DFT results

We ran rVV10 on tetragonal CSe2 (P42/mnm) and found that its volume is 29 Å³ per atom.

When tetragonal Ba3ZnP2O (P4/mmm) (under an applied pressure of 1.5 GPa) is calculated with HSE06 hybrid DFT, the volume is 30 Å³ per atom.

When Mg2AlNbO6 (Fm-3m) is calculated with DFT-LDA, the volume is 11 Å³ per atom.

We ran r2SCAN meta-GGA on SiSn (P63mc) and found that its volume is 27 Å³ per atom.

When La2MnCo3P4 (P-4m2) is calculated with HISS, the volume is 15 Å³ per atom.

When trigonal Pd3Ga2 (P-3m1) is calculated with GGA-PBEsol, the volume is 16 Å³ per atom.

When cubic Pd7Pb (Fm-3m) (under an applied pressure of 8 GPa) is calculated with BEEF-vdW, the volume is 16 Å³ per atom.

We ran r2SCAN meta-GGA on tetragonal FeRu5Si4 (P4/mmm) (remark: not the ground state) and found that its volume is 13 Å³ per atom.

We ran PET-OMAD-S (machine-learned potential) on Ge5Si7C4 (Pm) (at 15 GPa) and found that its volume is 14 Å³ per atom.

We ran r2SCAN meta-GGA on rhombohedral MnFeCo4Ga2 (R3m) (under biaxial strain of +3.6% in the (11-20) plane) and found that its volume is 12 Å³ per atom.

We ran PET-OMat-S (machine-learned potential) on tetragonal CaZr2Mo (P4/mmm) and found that its volume is 25 Å³ per atom.

In experiments on unstrained Lu (P63/mmc), the volume is 29.69 Å³/atom (diffraction). When hexagonal close-packed Lu (uniaxially strained by -1.5% along [11-20]) is calculated with SevenNet-l3i5 (machine-learned potential), the volume is 29 Å³ per atom.

When orthorhombic TiRu6Al (Pmm2) is calculated with GGA-PBEsol, the volume is 14 Å³ per atom.

We ran r2SCAN meta-GGA on tetragonal Ag5Cu (P4/mmm) and found that its volume is 16 Å³ per atom.

When tetragonal SrLi4Ge3 (P4/mmm) is calculated with DFT-LDA, the volume is 20 Å³ per atom.

When HgZnTe2 (P3m1) is calculated with DFT-LDA, the volume is 31 Å³ per atom.

We ran HSE06 hybrid DFT on tetragonal Cu2CdHfSe4 (I-42m) and found that its volume is 25 Å³ per atom.

We ran r2SCAN+D3(BJ) on orthorhombic LaLuSi2 (Amm2) and found that its volume is 23 Å³ per atom.

We ran GGA-PBEsol on tetragonal La4BiSbS4 (P4/mmm) and found that its volume is 30 Å³ per atom.

When hexagonal LaCu (P63/mmc) is calculated with SevenNet-l3i5 (machine-learned potential) (remark: doubtful: it relaxed to a cell whose proportions differ from the given one's by over 8%), the volume is 26 Å³ per atom.

When cubic Rb2MgHgF6 (Fm-3m) is calculated with PBEsol+D3, the volume is 16 Å³ per atom.

When orthorhombic B3AlP4 (Amm2) is calculated with PBEsol+D3, the volume is 14 Å³ per atom.

When orthorhombic La2BiSbO4Te2 (Amm2) is calculated with r2SCAN meta-GGA, the volume is 21 Å³ per atom.

We ran r2SCAN+rVV10 on trigonal Re2Ti2S3Te5 (P3m1) and found that its volume is 23 Å³ per atom.

When monoclinic Pt16ZrBi (C2/m) is calculated with r2SCAN meta-GGA, the volume is 16 Å³ per atom.

We ran N12 on monoclinic SrMgAg2Au3 (C2) and found that its volume is 20 Å³ per atom.

We ran HSE06 hybrid DFT on rhombohedral MgZnAl4Se8 (R3m) and found that its volume is 22 Å³ per atom.

When trigonal CdZn2BiSb (P-3m1) (under biaxial strain of -1.5% in the (0001) plane) is calculated with r2SCAN meta-GGA, the volume is 25 Å³ per atom.

When rhombohedral SrMg2Au2In2 (R-3m) is calculated with rMS-RPBEl, the volume is 25 Å³ per atom.

As measured, unstrained Mn4N (Pm-3m) has a volume of 11.57 Å³/atom (diffraction). When cubic Mn4N (Pm-3m) (under biaxial strain of +1.5% in the (110) plane) is calculated with DFT-LDA, the volume is 10 Å³ per atom.

In experiments on unstrained WAlO4 (C2/m), the volume is 9.78 Å³/atom (diffraction). We ran r2SCAN meta-GGA on orthorhombic WAlO4 (Cmmm) (uniaxially strained by -1.5% along [010]) and found that its volume is 10 Å³ per atom.

We ran MACE-MPA-0 (machine-learned potential) on orthorhombic Sc3HfN4 (Cmmm) and found that its volume is 11 Å³ per atom.